DFT (PBEsol) run on H1 Si4, sheet finished: lattice parameter a = 3.827 Å, height difference Δz between the highest and lowest atoms = 13.26 Å
HSE06@PBE run on InGaN2, (010) film, about 12 Å thick (on the ordered crystal's own axes), with Y for the outermost In finished: CBM depth below vacuum = 2.13 eV
PET-OMAD-S (machine-learned potential) run on Al3 As4 Ga3 Sb2 (P3m1) finished: compression modulus = 59 GPa
HSEsol run on Ge1 Si2 (P3m1), aluminum on the germanium site (AlGe) (site 2 of 2), on 1 of 8 sublattice sites finished: calculated largest gap near EF = 0.788 eV, calculated electronic gap between occupied and empty levels = 0.000 eV
PET-OMat-S (machine-learned potential) run on rock-salt NbC (Fm-3m) finished: volume per atom = 11.4 Å³/atom; vs experimental value: volume = 11.16 Å³/atom (diffraction)
DFT (PBE) run on Mg3Zn3GaAl3O12 (Cm) finished: volume per atom = 11.0 Å³/atom
DFT (PBE) run on monoclinic ZrO2 (P21/c), (001) surface, 10.4 Å film (remark: doubtful: it includes the strain energy of another functional's geometry) finished: E_surf = 1.20 J m⁻²; vs experimental value: ZrO2 (monoclinic, P21/c): mean surface energy = 1.9 J/m² (surface enthalpy, derived from calorimetric data)
DFT (PBEsol) run on B6 Co21 Mn2 (Fm-3m) finished: near-Fermi-level density of states (DOS, window half-width ≈ 0.4 eV) = 1.171 states/eV per atom, DOS spin polarization near EF = -22.31 %, highest spin moment of any atom = 2.388 μ_B
PET-OMat-S (machine-learned potential) run on Cl12 Fe1 Rb4 Sb1 (P4/mmm), neutral missing chlorine atom (VCl) (site 2 of 4), 36-atom supercell, elemental reference states finished: defect formation energy = 1.17 eV
r2SCAN+SOC run on NbN, (11-20) film, about 8 Å thick, with Hf for the outermost Nb finished: WF = 4.05 eV
PET-OMAD-S (machine-learned potential) run on Hg2 S4 Se1 Zn3 (R3m), (11-20) slab, 5.9 Å thick layer finished: E_surf = 0.33 J m⁻²
DFT (r2SCAN) run on RhTe2 (Pa-3), (001) surface, 12.9 Å film finished: average nearest-neighbor distance ⟨dNN⟩ = 2.635 Å, distance between the top and bottom atomic planes of the slab = 11.48 Å, shortest interatomic contact = 2.584 Å
DFT (r2SCAN) run on Sn3Ge3Si4 (Cm), neutral Sn vacancy (next to 4 Si), 30-atom cell, from the pure elements (remark: doubtful: it includes the strain energy of another functional's geometry) finished: defect formation energy = 1.53 eV
EAM (force field) run on bcc Fe (Im-3m), (111) surface, 8.1 Å film finished: E_surf = 2.00 J m⁻²; vs experimental value: Fe (δ, Im-3m): mean surface energy = 1.91 J/m² (at melting point, in argon, zero creep)
DFT (PBE) run on C3 Ti2 V1 (Immm), (001) slab, 18.0 Å thick layer finished: near-Fermi-level density of states (DOS, window half-width ≈ 0.2 eV) = 0.346 states/eV per atom
DFT (r2SCAN) run on cubic GeTe, (100) slab, 6.0 Å thick layer (remark: doubtful: the cells may differ in a second way, such as a distortion that only some of them made, so their differences needn't come from the stated change) finished: CBM depth below vacuum = 3.42 eV; vs experimental value: GeTe (R3m): electron affinity = 4.2 eV (2e+20 carriers per cm³, from Al-Al2O3-GeTe junction, tunnelling)
DFT (PBEsol) run on Si3GeO8 (P-4m2) (remark: doubtful: it includes the strain energy of another functional's geometry) finished: energy of mixing ΔE_mix (reference states: SiO2 and GeO2, both in space group Fd-3m) = 6.723 meV atom⁻¹
DFT-LDA run on As1 Ge1 P1 Zn1 (R3m), (11-20) slab, 7.8 Å thick layer finished: CBM depth below vacuum = 4.91 eV
DFT (r2SCAN) run on RbBSe3 (P21/c), (001) surface, 11.9 Å film finished: E_surf = 0.31 J m⁻²
PBE+D3(BJ) run on Mo3 Nb1 S8 (Pmm2), neutral missing sulfur atom (VS) (site 4 of 4), 24-atom supercell, elemental reference states finished: defect formation energy = 3.46 eV
revPBE run on Ni2Cu3 (Immm) (remark: doubtful) finished: near-Fermi-level density of states (DOS, window half-width ≈ 0.2 eV) = 0.749 states/eV per atom
PBEsol+D3(BJ) run on rock-salt RbF, (001) slab, 11.2 Å thick layer finished: E_surf = 0.43 J m⁻²
DFT (PBE) run on Hf3 S4 Se2 (Cm), sheet, 1 monolayer (remark: doubtful) finished: ionization potential = 5.88 eV
PET-OMat-S (machine-learned potential) run on Fe1 Ru1 (P4/mmm) finished: ΘD (elastic) = 496.0 K